{"compound": "CuAl2", "space_group": "I4/mmm", "method": "DFT-PBEsol", "electronic DOS in a window of about ±0.2 eV centered on the Fermi energy [states/eV per atom]": 0.340, "average vF [10⁵ m/s]": 11.53, "G_VRH [GPa]": 20.45, "Young's modulus E in the Hill approximation [GPa]": 57.58, "second-order elastic constant C11 [GPa]": 170.8, "second-order elastic constant C12 [GPa]": 84.85, "experiment": "CuAl2 (I4/mcm): shear modulus 41.4 GPa (4.2 K, ultrasonic pulse-echo); CuAl2 (theta phase, I4/mcm): Young's modulus 109.9 GPa (4.2 K, pulse-echo-overlap ultrasound)"}
{"compound": "LuIn3", "space_group": "Pm-3m", "method": "DFT-PBEsol", "electronic DOS in a window of about ±0.2 eV centered on the Fermi energy [states/eV per atom]": 0.431}
{"compound": "Ag4AsF", "space_group": "R-3m", "method": "rSCAN", "electronic DOS in a window of about ±0.2 eV centered on the Fermi energy [states/eV per atom]": 0.159}
{"compound": "NbMoAs4", "space_group": "Cm", "method": "RPBE+SOC", "electronic DOS in a window of about ±0.2 eV centered on the Fermi energy [states/eV per atom]": 0.491}